Calculated properties

Formula, Space group, Case, observed, Method, Remark, Result
wurtzite GeC, P63mc, at 1.5 GPa, -, GFN1-xTB (tight binding), -, calculated minimum direct band gap 3.089 eV
Cd2HgS2Se, P3m1, "(0001) biaxial strain, ε = +0.8%", -, PBE+D3(BJ), -, average volume per atom 26.9 Å³/atom
In2PAs, P-4m2, "(001) biaxial strain, ε = +1%", -, PBE+D3(BJ), -, total energy per atom referenced to zero strain 1.210 meV per atom; average in-plane stress (tensile positive) 0.729 GPa
LiTaO3, Cmcm, -, -, PBE, -, ΔE (vs. R3c phase) 145.8 meV per atom
TiMo2, I4/mmm, -, -, EAM (force field), -, G_Hill 96.13 GPa; Hill-averaged Young's modulus 248.8 GPa; stiffness matrix element C11 329.6 GPa; stiffness matrix element C12 146.4 GPa; stiffness matrix element C13 144.0 GPa; stiffness matrix element C33 289.4 GPa
Hf5NbN6, P-3m1, -, -, PBEsol, -, D(E) averaged from about 0.4 eV below to about 0.4 eV above EF 0.318 states/eV per atom
GdRhAl, Pnma, -, -, PBE+U, -, average volume per atom 19.7 Å³/atom
MnS2, Pnnm, +3% biaxial strain in the (001) plane, unstrained MnS2 (Pa-3): volume 18.76 Å³/atom (diffraction), PBE, -, average volume per atom 14.9 Å³/atom
Li5AgO2S, P4/mmm, under uniaxial strain of -0.75% in the [100] direction, -, PBE, doubtful, average electron effective mass 0.77 mₑ
GaAlInB5N8, Pm, -, -, HSE06@PBE, -, calculated energy gap 3.98 eV
AlSc2N3, I4/mmm, -, -, PBE0, -, calculated minimum direct band gap 2.228 eV
GeO2, I41/amd, -, -, LDA, -, ΔE relative to the rutile structure 89.79 meV per atom
Ba4Ta2O9, P63/m, -, volume 17.83 Å³/atom (diffraction), PET-OMAD-S (machine-learned potential), -, average volume per atom 17.5 Å³/atom
ScGaZnO4, R3m, -, -, GW (G0W0 from PBE), -, calculated energy gap 4.24 eV
Ni3Sn4, C2/m, "-1.5% uniaxial deformation along [001], cell otherwise fixed", -, LDA, -, D(E) averaged from about 0.2 eV below to about 0.2 eV above EF 0.407 states/eV per atom
HfTi3O8, C222, -, -, HSE06, -, calculated energy gap 3.83 eV